At the r²SCAN level, Nd3SbO7 [Cmcm] (remark: 4f levels left out) shows a calculated energy gap of 3.61 eV.
According to r2SCAN+U, Ca4Ti4O11 [P1, #1] has a density ρ of 3.87 g/cm3 and a decomposition energy (negative if stable) of 72 meV per atom.
According to the study of a defect in HSE06 (with r2SCAN's lattice and size correction), Zr-site Te in Er4Zr3O12 [P-1, #2] (remark: 4f levels left out) has a HSE06 donor charge transition level below the conduction band minimum of 3.44 eV, an acceptor transition level of the defect above the valence band maximum (HSE06) of 4.07 eV and a HSE06-calculated depth ΔE of the deepest defect level from the closer of Ec and Ev of 2.44 eV.
At the r2SCAN+rVV10 level, Nb2IrTe6 [P-31m] shows a largest atomic magnetic moment of 0.59 Bohr magnetons, a saturation magnetisation μ_0M_s of 0.06 T, an absolute value of the spin polarization at EF of 57 % and an energy advantage of parallel spin alignment over the best alternative arrangement of 6 meV per magnetic atom.
At the HSE level, LiSrPrTeO6 [Cm, #8] (remark: 4f levels left out) shows a calculated energy gap of 5.57 eV.
At the r²SCAN level, the (2-1-11) surface plane of Ti6C [P-31m, #162] shows a vacuum work function of 3.98 eV.
According to HSE, Mn16PdCr7O32 [P-1] has a ΔHf of -2.03 eV/atom.
According to r²SCAN, the (110) surface plane of Ag8Mg16Ga7AlTe32 [I-42m, #121] has a γ_surf of 0.33 J/m2.
At the r²SCAN level, the (221) surface plane of AgGe32Si31 [P-43m, #215] shows a γ_surf of 1.40 J/m2.
According to HSE06, as a correction to r2SCAN+rVV10, the (0001) surface plane of Mg2TeCl2 [R-3m, #166] has a HSE06 ionisation potential (IP) of 4.98 eV and a depth of the HSE06 conduction band edge below the vacuum level at the most stable surface of 2.97 eV.
At the r2SCAN+rVV10 level, the (001) surface plane of Bi3O2Se3 [I4/mmm, #139] shows an electron affinity χ from a semilocal functional of 4.48 eV and a VBM depth below vacuum (semi-local functional) of 5.07 eV.
At the r²SCAN level, Ti3Al5 [P4/mmm, #123] (spin-paired calculation) shows an average volume per atom of 15.9 Å³/atom.
According to r²SCAN, the (121) surface plane of Sr3Au4Al4 [Immm, #71] has a vacuum work function of 3.17 eV.
According to r²SCAN, the (0001) surface plane of Sr2CuSi [R3m, #160] has a DFT-r2SCAN adsorption energy of atomic fluorine of -3.346 eV.
At the RPBE level, the (103) surface plane of CaPd2As2 [I4/mmm, #139] shows a hydrogen adsorption energy calculated with the RPBE functional of 0.37 eV, an oxygen adsorption energy calculated with the RPBE functional of -0.04 eV and a hydrogen adsorption energy minus oxygen adsorption energy calculated with the RPBE functional of 0.41 eV.
At the r²SCAN level, the (001) surface of Ti5Mn4Ag [P4/mmm] shows a γ_surf of 1.25 J/m2.
According to r2SCAN+rVV10, La4Ti3O12 [R-3] has a net spin moment of 0.00 μB/atom.
At the r²SCAN level, the (210) surface plane of SrIrP [P213, #198] shows a vacuum work function of 3.29 eV.
According to r²SCAN, a neutral vacancy on the Cu sublattice in Cu2CdTiSeS3 [Cm, #8] has a vacancy-induced change in total magnetic moment of 0.00 Bohr magnetons.
At the r²SCAN level, TiNbSn [Cmcm] shows a calculated energy gap of 0.00 eV.
At the r²SCAN level, the (111) surface plane of Ca2ZrO4 [Pbam, #55] shows a γ_surf of 1.17 J/m2.
At the r2SCAN+rVV10 level, Hg7In32CrSe24 [P1] shows a ΔHf of -0.38 eV/atom.
According to r²SCAN, HfZr27Ti26C54 [P-1, #2] has a density ρ of 5.98 g/cm3, a decomposition energy (negative if stable) of 64 meV per atom, a cohesive energy per atom of 7.35 eV/atom and a total DOS at the Fermi energy of 0.13 per eV per atom.
According to a search for surface states (r2SCAN), Sn6SiO8 [F-43m, #216] (remark: the crystal distorts in a learned potential) has a calculated in-gap extent of unoccupied surface states below the bulk CBM of 0.00 eV, a calculated energy by which filled surface states extend into the bandgap of 0.17 eV and a calculated portion of the bandgap spanned by surface states of 0.17 eV.
According to r²SCAN, AuSi15C16 [I-43m, #217] has a B0 of 219 GPa.
At the an optimally tuned hybrid (PBE-based, with a spin-orbit correction) level, AgZnInS3 [Cm, #8] shows an offset of the lowest direct gap above the band gap, calculated with the optimally tuned hybrid of 0.01 eV.
At the vdW-DF-cx level, BiInSe3 [R3m] shows a calculated energy gap of 0.61 eV. Measurements on BiInSe3 (alloy, R-3m) find a band gap of 0.85 eV (film, optical).
According to r²SCAN, the (11-3) surface of DyPt3Si2 [C2/m] has a vacuum work function of 4.49 eV.
At the HSE level, CaMg28ZnCr2O32 [Fmmm, #69] shows an average volume per atom of 9.6 Å³/atom.
At the r²SCAN level, Ag [Fm-3m] (no spin) shows an average volume per atom of 17.3 Å³/atom. As measured, Ag (Fm-3m) has a volume of 16.87 Å³/atom (diffraction).
At the GGA-PBEsol level, TiTa3C4 [Pm-3m] shows a rigidity modulus of 234 GPa and a Young's modulus E of 568 GPa.
According to r²SCAN, the (110) surface plane of Ba3In2O5ClF [I4mm, #107] has a γ_surf of 0.90 J/m2.